* ruthenium(IV) oxide (space group P4_2/mnm, no. 136), +3% shear, axes [110] and [001]: r2SCAN density of states within about 0.2 eV of the Fermi energy 0.510 states/eV per atom, strain energy 3.560 meV/atom, shear stress 3.648 GPa
* Zn3Ge (space group P63/mmc): PBEsol density of states within about 0.2 eV of the Fermi energy 0.333 states/eV per atom
* NbCu3Al (space group Cmcm), -1.5% uniaxial strain along [001]: r2SCAN+SOC density of states within about 0.2 eV of the Fermi energy 0.439 states/eV per atom
* L12 Fe3Ga (space group Pm-3m), -1.5% uniaxial strain along [111]: LDA (VWN) density of states within about 0.2 eV of the Fermi energy 0.657 states/eV per atom, avg. Fermi velocity vF 2.554 10⁵ m/s, spin polarisation in the vicinity of the Fermi level 5.68 %, largest atomic spin magnetic moment 2.249 μ_B; vs expt.: unstrained Fe3Ga (Fm-3m): ordered moment = 2.5 μB (for Fe)